{"formula": "hafnium silicate", "sg": "F-43m", "xc": "HSE", "remark": "doubtful: the step to a band edge, which was taken from another method's bands, may not hold here", "calculated smallest valence-to-conduction band gap at the same k-point [eV]": 7.214}
{"formula": "PbSiC2", "sg": "I-42d", "xc": "HSE06@PBE", "calculated smallest valence-to-conduction band gap at the same k-point [eV]": 2.195}
{"formula": "wurtzite GaN", "sg": "P63mc", "case": "-0.5% biaxial strain in the (0001) plane", "experimental value": "unstrained GaN (P63mc): band gap = 3.39 eV (300 K)", "xc": "HSE06@PBE", "calculated smallest valence-to-conduction band gap at the same k-point [eV]": 3.244}
{"formula": "TiPtS4", "sg": "P2/m", "case": "on the lattice of HfPtS4", "xc": "TASK", "calculated smallest valence-to-conduction band gap at the same k-point [eV]": 0.883}
{"formula": "LiF", "sg": "Fm-3m", "case": "+1% uniaxial strain along [001], other dimensions held", "experimental value": "unstrained LiF (Fm-3m): band gap = 13.6 eV (direct)", "xc": "GW (G₀W₀@PBE)", "calculated smallest valence-to-conduction band gap at the same k-point [eV]": 13.20}
{"formula": "Hg7SSe6", "sg": "Imm2", "xc": "PBE0", "calculated smallest valence-to-conduction band gap at the same k-point [eV]": 0.234}
{"formula": "sodium peroxide", "sg": "P-62m", "case": "-2.4% biaxial strain in the (11-20) plane, other dimensions held", "xc": "PBE0@PBE", "calculated smallest valence-to-conduction band gap at the same k-point [eV]": 5.194}
{"formula": "SnGeSi2O8", "sg": "Cmm2", "case": "-2% uniaxial strain along [100]", "xc": "revTPSS", "calculated smallest valence-to-conduction band gap at the same k-point [eV]": 2.385}
{"formula": "NaLi5Sb2", "sg": "P3m1", "xc": "r²SCAN", "calculated smallest valence-to-conduction band gap at the same k-point [eV]": 1.903}
{"formula": "aluminum nitride", "sg": "Fm-3m", "experimental value": "AlN (F-43m): smallest direct gap = 5.93 eV (film, spectroscopic ellipsometry)", "xc": "GW (G₀W₀@PBE)", "calculated smallest valence-to-conduction band gap at the same k-point [eV]": 7.155}
{"formula": "ScCu2InO4", "sg": "C2/m", "xc": "HSE", "calculated smallest valence-to-conduction band gap at the same k-point [eV]": 2.711}
{"formula": "In2Ga2Se3Te", "case": "2D slab, +1.5% biaxial strain in its plane", "xc": "HSE06@PBE", "calculated smallest valence-to-conduction band gap at the same k-point [eV]": 1.820}